With DFT-PBEsol, we obtain for Sc₂TeSe(112̄0) surface (P6₃/mmc, no. 194) (7.8 Å film) a work function φ of 3.5 eV. With DFT-PBEsol, we obtain for a neutral W vacancy defect (Vac_W) in HfWZn₄ (F4̄3m, no. 216) (24-atom cell) (remark: doubtful: the average over energy may be far from the value at the Fermi level itself, and can even change the other way) a DOS within ~0.4 eV of EF of 0.552 states/eV per atom. Calculations on Y₂PtGa₂(010) surface (C2/m, no. 12) (6.4 Å film) with DFT-PBEsol yield a work function φ of 3.8 eV. With TM, we obtain for AgMn₂AsTe₄ (I4̄2m, no. 121) (remark: not the ground state) a magnetic moment per atom of 1.2 Bohr magnetons per atom. With r2SCAN+D3(BJ), we obtain for a nanosheet of CdCl₂ (R3̄m, no. 166) (2 layers) an energy of cleavage of 0.2 J m⁻². With DFT (r2SCAN), we obtain for a neutral Mg vacancy in MgSe2 (Pnnm) (24-atom cell, Se-rich) a formation enthalpy of 1.7 eV. Calculations on BaPtO₃ (P6₃mc, no. 186) with DFT-PBEsol yield a calculated band-gap energy of 2.0 eV. Calculations on MgAg₃ZnGa (P2₁/m, no. 11) with DFT-PBEsol yield a K0 of 89 GPa. With DFT (r2SCAN), we obtain for SrIn₂N₂ (P6₃/mmc, no. 194) a directional harmonic mean hole mass ⟨1/mh*⟩⁻¹ of 0.203 mₑ. With PET-OMat-S (machine-learned potential), we obtain for Os at the Fe position (Os_Fe) in ScFeAl₅ (P4/mmm, no. 123) (1 in 4) a substitutional energy of -0.4 eV. With PET-OMAD-S (machine-learned potential), we obtain for InGa₂P₂Sb (Cm, no. 8) (remark: without LO-TO splitting) a highest Γ-point phonon frequency of 353 1/cm. With PBEsol+SOC, we obtain for SrFe₂P₂(101) surface (I4/mmm, no. 139) (3.6 Å film) a surface energy σ of 1.6 J m⁻². With r2SCAN+SOC, we obtain for Ag at the Pd position (Ag_Pd) in TiPdZn₂ (F4̄3m, no. 216) (1 in 8) a substitutional energy of 1.4 eV. With DFT-PBEsol, we obtain for La3Ni4Ga2 (C2/m) a volume per atom of 19 Å³/atom. In the lab, La3Ni4Ga2 (C2/m) shows a volume of 19.89 Å³/atom (diffraction). Calculations on ScTiCu₄GaAl (P4/mmm, no. 123) with GAM yield a DOS within ~0.4 eV of EF of 0.327 states/eV per atom. Calculations on a film with its surfaces parallel to the (100) planes of CaFeC (about 12 Å thick (on the ordered crystal's own axes), with Y for the outermost Ca) with DFT-PBEsol yield a DOS within ~0.2 eV of EF of 0.701 states/eV per atom.